compound	symmetry	case	method	remark	result	lab value
Ag3TlZrS4	P-43m	-	HSE06	-	calculated Eg^dir 3.493 eV; directionally averaged hole effective mass (harmonic mean) 0.810 m0	-
AgIrS2	P-3m1	on the lattice of NaIrS2	r²SCAN	-	C11 173.5 GPa; C12 72.10 GPa; C13 71.23 GPa; C33 98.48 GPa; C44 -5.35 GPa	-
SnSi7C3Ge5	R3m	-	SCAN+rVV10	-	DOS near EF (about ±0.4 eV) 0.089 states/eV per atom	-
rock-salt CaO	-	-	rev-vdW-DF2	-	cell volume per atom 13.8 Å³ per atom	volume 13.94 Å³/atom (298 K, diffraction)
tetragonal Sc4FePt	P4/mmm	-	PET-OMat-S (machine-learned potential)	-	C44 35.30 GPa; Poisson's ratio from the Hill-averaged bulk and shear moduli 0.292; longitudinal wave velocity of the polycrystalline aggregate 4.247 km/s; shear sound speed (polycrystalline) 2.300 km/s; Debye temperature ΘD from the average sound velocity 282.1 K	-
C18H14O2Se2	P-1	-1.5% biaxial strain in the (010) plane	GW (G0W0 from HSE06)	-	calculated band gap Eg 2.07 eV	-
orthorhombic V3Ga3Al2	Pmmm	-	r²SCAN	-	DOS near EF (about ±0.2 eV) 0.673 states/eV per atom; modulus of rigidity (Hill average) 72.34 GPa; VRH-averaged elastic modulus E 185.7 GPa; Poisson's ratio from the Hill-averaged bulk and shear moduli 0.283; longitudinal wave velocity of the polycrystalline aggregate 6.261 km/s; shear sound speed (polycrystalline) 3.441 km/s	-
tetragonal AuCu2Li	I-4m2	+2.4% biaxial (110) strain at constant perpendicular cell length	HSE06	-	DOS near EF (about ±0.2 eV) 0.224 states/eV per atom; avg. Fermi velocity vF 11.83 10⁵ m/s	-
monoclinic Ag3Ga2	C2/m	-	HSE12s	-	cell volume per atom 18.5 Å³ per atom	-
Mg2SiO4	C2/m	-	GGA-PBEsol	-	electron effective mass m* 0.36 m0	-
rhombohedral HfTa2NbC3	R3m	-	PET-OMat-S (machine-learned potential)	-	cell volume per atom 12.9 Å³ per atom	-
tetragonal FeNi2Ga	P4/mmm	-	rVV10	-	net magnetization 0.77 μB/atom	FeNi2Ga (orthorhombic martensite): saturation moment per atom 0.792 μB (5 K)
delafossite ScCuO2	R-3m	+1.5% biaxial strain in the (0001) plane	TPSS	doubtful	directionally averaged hole effective mass (harmonic mean) 1.004 m0	-
delafossite CuInO2	R-3m	-	GGA-PBEsol	-	heat of formation -1.19 eV/atom	-
orthorhombic IrIn2	Fddd	uniaxial strain ∥ [100]: -2.25%, transverse dimensions constant	r²SCAN	-	⟨dNN⟩ 2.709 angstrom; shortest In–neighbor distance in the first coordination shell 2.690 angstrom	-
tetragonal Au5NiBi	P4/mmm	-	vdW-DF3-opt1	-	cell volume per atom 19.1 Å³ per atom	-
triclinic C11H20N2Se3	P1	-	HSE06+D3(BJ)	-	calculated band gap Eg 2.74 eV	-
monoclinic Ga3Al3Sb2PAs3	Cm	under uniaxial strain of -3% in the [100] direction	GW (G0W0 from r2SCAN)	-	calculated band gap Eg 1.24 eV	-
hexagonal Zr2Si	P63/mmc	-	r2SCAN+D3(BJ)	-	heat of formation -0.68 eV/atom	Zr2Si (CuAl2 type, I4/mcm): formation enthalpy -50 kcal/mol (298 K)
Ti3VC3	Cmcm	-	GFN1-xTB (tight binding)	-	wavenumber of the lowest-lying optical phonon at the Brillouin zone centre (negative if imaginary) 178.4 1/cm	-
Ca2CuO3	Immm	at 5 GPa	PBEsol+U	-	DOS near EF (about ±0.2 eV) 0.114 states/eV per atom	-
cubic Rb4MoS4	P-43m	[110], [001] shear strain component = +2.4%	HSE06@PBE	-	largest local magnetic moment (spin contribution) 1.348 μB	-
Mn2Fe2Ni3	Imm2	-	MACE-MPA-0 (machine-learned potential)	-	cell volume per atom 11.2 Å³ per atom	-
orthorhombic In3AlSb4	Fmm2	-	HSE06	-	cell volume per atom 33.5 Å³ per atom	-